Calculated properties

Calculations on Mg2CdSc6In3 [C2/m] with DFT (PBEsol) yield an isotropic aggregate VS of 2.725 km/s and a ΘD (elastic) of 323.8 K. With DFT (PBEsol), we obtain for magnesium titanate [#2] an isotropic aggregate VS of 3.374 km/s and a ΘD (elastic) of 463.4 K. In experiments on MgTiO3 (R-3), the Debye temperature is 687 K (from elastic constants, from the density and sound velocities measured by Liebermann). In experiments on MgTiO3 (ilmenite structure, R-3), the transverse speed of sound is 4.49 km/s (polycrystal).